DFT results

crystal, symmetry, system, functional, remark, result, observed
dichromium trisulfide, R-3, -, DFT (PBEsol), doubtful: it includes the strain energy of another functional's geometry, formation enthalpy -0.7 eV per atom, "Cr2S3 (phase not stated): formation enthalpy = -110 kcal/mol, or -0.954 eV/atom (298 K)"
C2 Sc1 Ta1, R-3m, -, r2SCAN meta-GGA, -, DOS near EF (about ±0.2 eV) 0.123 states/eV per atom, -
bismuth scandium oxide, R3c, under 5 GPa pressure, r2SCAN meta-GGA, -, calculated electronic band gap 3.5 eV, -
gold monochloride, Fm-3m, -, MS2, doubtful: the cell is unstable against strain in DFT, elastic stiffness c11 44.42 GPa; elastic stiffness c12 69.19 GPa; elastic stiffness c44 -4.03 GPa, -
tantalum(IV) selenide, Pa-3, -, PBE+D3(BJ), -, DOS near EF (about ±0.4 eV) 0.979 states/eV per atom; G_VRH 34.52 GPa; Young's modulus (Voigt–Reuss–Hill average) 94.07 GPa; energy difference ΔE with respect to the trigonal prismatic 2H phase 458.8 meV atom⁻¹; Voigt-Reuss-Hill Poisson ratio ν_VRH 0.362; polycrystalline longitudinal elastic wave velocity vl 4.243 km s⁻¹, -
Mo1 S5 Zr1, I4mm, under 6 GPa pressure, DFT (PBEsol), -, crystal density 3.797 g/cm^3; average nearest-neighbor distance 2.258 angstrom; minimum first-shell distance around S 2.060 angstrom; longest center-to-vertex distance in the S coordination polyhedron 2.545 angstrom; relative volume change -37.16 %, -
Na2BaNCl, P4/mmm, -, PET-OMat-S (machine-learned potential), -, elastic stiffness c44 17.24 GPa, -
švenekite (monocalcium arsenate), -, -, HSE06@PBE, -, calculated minimum direct energy gap 5.752 eV, -
pyrite-type ZnSe2, Pa-3, -, DFT (PBEsol), -, crystal density 6.125 g/cm^3; average nearest-neighbor distance 2.457 angstrom; cell parameter a 6.233 angstrom; mean bond length between the Zn site and its 6 nearest neighbours 2.617 angstrom, a = 6.293 Å
Co4Ti4Si7, I4/mmm, -, DFT (PBE), -, largest single-site spin moment (m_max) 0.000 μ_B, -
In2 Pt1, Fm-3m, under 1 GPa pressure, SevenNet-0 (machine-learned potential), -, min. optical phonon freq. at Γ (imag. as negative) 110.3 1/cm, -
ordered Hf0.5Ti0.5WSi2, Pm, -, DFT (PBEsol), -, volume 15 Å^3/atom, -
In1 N2 Y1, I4/mmm, -, r2SCAN meta-GGA, doubtful: it includes the strain energy of another functional's geometry, relative energy vs. P4/nmm ordering 19.22 meV atom⁻¹, -
Cu6S5Se, P3m1, -, MACE-MPA-0 (machine-learned potential), -, elastic stiffness c44 16.99 GPa, -
α-quartz GeO2, P3221, +0.75% biaxial strain in the (11-20) plane, DFT (PBE), doubtful, hole effective mass (harmonic mean over directions) 4.572 m0, -
O2 Pb1 Se1 V1, P4/mmm, -, DFT (PBE), -, DOS near EF (about ±0.2 eV) 0.364 states/eV per atom; electron spin polarization in an energy window around EF 89.43 %; largest single-site spin moment (m_max) 0.962 μ_B, -
Ge2 O8 Si1 Zr1, Cmmm, -, r2SCAN meta-GGA, -, volume 10 Å^3/atom, -
Ge1 Si1 Ti1, F222, -, MS2, -, calculated electronic band gap 0.0 eV, -
N3 Ta2 V1, R32, -, DFT-LDA, -, G_VRH 257.2 GPa; Young's modulus (Voigt–Reuss–Hill average) 628.5 GPa; elastic stiffness c11 670.2 GPa; elastic stiffness c12 235.6 GPa; elastic stiffness c13 170.2 GPa; elastic stiffness c33 910.1 GPa, -
zinc silicon nitride, P3m1, -, DFT (PBE), doubtful: it includes the strain energy of another functional's geometry, formation enthalpy -0.5 eV per atom, -
rock-salt zirconium mononitride, -, -, BLYP, -, formation enthalpy -1.7 eV per atom, formation enthalpy = -368.4 kJ/mol (298 K)
Fe1 Mn1 Ni1 Pd1, P3m1, -, r2SCAN meta-GGA, doubtful: it includes the strain energy of another functional's geometry, formation enthalpy 0.4 eV per atom, -
Co4B3, C2/c, -1.5% uniaxial strain along [010], DFT (PBEsol), -, longest center-to-vertex distance in the B coordination polyhedron 2.325 angstrom; average strain perpendicular to the loading direction 0.494 %, -
ordered Ga0.75Al0.25As0.75Sb0.25, P3m1, -, DFT (PBEsol), doubtful, G_VRH 28.09 GPa; Young's modulus (Voigt–Reuss–Hill average) 73.33 GPa; elastic stiffness c11 97.02 GPa; elastic stiffness c12 56.56 GPa; elastic stiffness c13 30.33 GPa; elastic stiffness c33 137.7 GPa, -
TaMoC2, C2/m, -, DFT (PBE), -, volume 11 Å^3/atom, -
Na1 P1 Se1 Te1, P3m1, -, DFT (PBE), -, volume 32 Å^3/atom, -
Pb2SnGeS4, -, sheet, HSE06@PBE, doubtful, IP 3.8 eV, -
tetragonal perovskite lead titanium oxide, -, -, GW (G₀W₀@LDA), -, calculated minimum direct energy gap 4.343 eV, -
ordered Cd0.5Zn0.5S, P-4m2, keeping the CdZnSe2 lattice, PET-MAD-S 1.6 (machine-learned potential), -, G_VRH 23.82 GPa; Young's modulus (Voigt–Reuss–Hill average) 57.77 GPa; elastic stiffness c11 68.56 GPa; elastic stiffness c12 7.76 GPa; elastic stiffness c13 22.93 GPa; elastic stiffness c33 57.11 GPa, -
Cd1 Mg2 O6 Zn3, R3, -, DFT (PBEsol), -, formation enthalpy -1.8 eV per atom, -
Na2F, P-3m1, -, DFT (PBEsol), -, volume 19 Å^3/atom, -
Mo2 O11 Ta2, R-3m, -, LDA+U, doubtful, hole effective mass (harmonic mean over directions) 2.110 m0, -